First-principles data

Calculations on Ag3InP2O8 (space group C2/m) (-1.5% biaxial strain in the (001) plane) with DSH yield a theoretical minimum direct energy gap of 4.751 eV. Calculations on Y3GaO6 (space group Cmc2_1) (+2.4% uniaxial deformation along [100]) with GGA-PBEsol yield a theoretical minimum direct energy gap of 3.677 eV. As measured, unstrained Y3GaO6 (Cmc21) has a band gap of 5.49 eV (powder, UV-visible absorption). With GGA-PBEsol, we obtain for Zn2Al2N2SO (space group Pm) (same cell size and shape as Zn2Ga2N2SO) a theoretical minimum direct energy gap of 0.796 eV. Calculations on C10H4O2Se4 (space group P-1) with DD-r²SCANH yield a theoretical minimum direct energy gap of 2.479 eV. Calculations on CsRhS2 (space group R-3m) with rVV10 yield a theoretical minimum direct energy gap of 1.264 eV. Calculations on Be3CdHg3S7 (space group R3m) (uniaxially strained by +1% along [0001], zero transverse strain) with HSE yield a theoretical minimum direct energy gap of 1.128 eV. With B1WC, we obtain for SrCaS4 (space group C2/m) a theoretical minimum direct energy gap of 1.452 eV. Calculations on Na2La2SbCl5 (space group I4/mmm) (at 2 GPa) with revPBE0 yield a theoretical minimum direct energy gap of 0.847 eV. Calculations on Ag2GeSSe2 (space group Cmc2_1) with sX-LDA yield a theoretical minimum direct energy gap of 1.182 eV. With HSE06+D3, we obtain for C6H10Cl4N4Pd (space group P-1) (1.5 GPa) a theoretical minimum direct energy gap of 3.614 eV. With HSE, we obtain for Ag2Zn2AlGaTe6 (space group P1) a theoretical minimum direct energy gap of 1.151 eV, an isotropic shear modulus μ (Hill approximation) of 19.74 GPa, a Hill Young's modulus EH of 51.69 GPa, a Poisson's ratio (Hill) of 0.309, a polycrystalline longitudinal elastic wave velocity vl of 3.598 km s⁻¹ and an aggregate shear-wave velocity VS of 1.891 km s⁻¹. Calculations on HfSn2SSe5 (space group P3m1) with evGW0@r²SCAN yield a theoretical minimum direct energy gap of 1.790 eV. Calculations on ScAlTe3 (space group Cmc21) with GW (G0W0@HSE06) yield a theoretical minimum direct energy gap of 1.870 eV. With HSE06@PBE, we obtain for orthorhombic diantimony trioxide (space group Pccn) a theoretical minimum direct energy gap of 2.792 eV. In experiments on it, the optical gap is 3.3 eV (orthorhombic). With CAM-B3LYP, we obtain for C6H16ClN (space group P31c) (1.5 GPa) a theoretical minimum direct energy gap of 10.84 eV. Calculations on CSe2 (space group P42/mnm) (at 2 GPa) with r²SCAN0 yield a theoretical minimum direct energy gap of 3.472 eV.